First-principles data

1. tetragonal Os-Ir-Al compound Os2IrAl5 [P4/mmm, tetragonal], no spin: r²SCAN V/N 13.8 A^3/atom
2. TiPdAl [P-62m]: r²SCAN V/N 15.6 A^3/atom
3. orthorhombic Br3GeK [Imma, orthorhombic]: r2SCAN+rVV10 V/N 31.3 A^3/atom
4. CuBr [Fm-3m]: r2SCAN+D4 V/N 18.9 A^3/atom; vs observed: CuBr (F-43m): volume = 23.09 Å³/atom (diffraction)
5. NiCO3 [R-3c]: r2SCAN+U V/N 9.0 A^3/atom; vs observed: volume = 8.98 Å³/atom (diffraction)
6. trigonal I3La3P [P-31m, trigonal]: r2SCAN+rVV10 V/N 37.3 A^3/atom; vs observed: I3La3P (I4132): volume = 34.27 Å³/atom (diffraction)
7. hexagonal MgBe5N4 (magnesium beryllium nitride) [P6_3mc, hexagonal]: GGA-PBE V/N 7.4 A^3/atom
8. orthorhombic CoFeGaO4 (cobalt iron gallium oxide) [Imma, orthorhombic]: r2SCAN+U V/N 10.5 A^3/atom
9. monoclinic YHf2NbO8 (yttrium hafnium niobium oxide) [Cm, monoclinic]: r²SCAN V/N 11.8 A^3/atom
10. orthorhombic NaSr2YSe4 (sodium strontium yttrium selenide) [Cmmm, orthorhombic]: r²SCAN V/N 28.7 A^3/atom
11. monoclinic Ba4Ti2O7 (barium titanium oxide) [C2/m, monoclinic]: r²SCAN V/N 16.6 A^3/atom
12. orthorhombic Be5C3K2N8 [Pmm2, orthorhombic]: r2SCAN+rVV10 V/N 13.6 A^3/atom